Simulation summary

- diborane(6) (B₂H₆) (space group C2/m): r²SCAN+D4 magnitude of the lattice energy 21.4 kJ mol⁻¹
- U₃Ni₄Ge₄ (space group Immm): r2SCAN density ρ 10.66 g/cm3, ΔE vs. competing phases 32 meV atom⁻¹, atomisation energy per atom 5.09 eV per atom, density of states at the Fermi level 0.91 per eV per atom
- LaPt₃ (space group Pm-3m): PBE density ρ 15.82 g/cm3, ΔE vs. competing phases 115 meV atom⁻¹, atomisation energy per atom 6.04 eV per atom, density of states at the Fermi level 0.66 per eV per atom
- HoMg₃Au₄ (space group Im-3m): vdW-DF3-opt2 density ρ 11.17 g/cm3, ΔE vs. competing phases 76 meV atom⁻¹, density of states at the Fermi level 0.53 per eV per atom
- Na2BaW2O8 (space group R-3): r2SCAN atomic volume 15.2 A^3/atom
- Rb₃MoOCl₄ (space group P4/mmm): r²SCAN+rVV10 maximum atomic magnetic moment μ_max 0.40 μB, J_s 0.04 T, absolute value of the spin polarization at E_F 24 %, energy change from FM to the most stable non-FM ordering 22 meV per magnetic atom
- sodium monophosphide (NaP) (space group P2₁2₁2₁): LAK E_f -0.52 eV per atom
- β-diniobium nitride: the RPA on formation and cohesion (on PBEsol's orbitals) RPA-calculated E_form -0.97 eV per atom [expt.: formation enthalpy -255.6 kJ/mol (298.15 K, combustion bomb calorimetry)]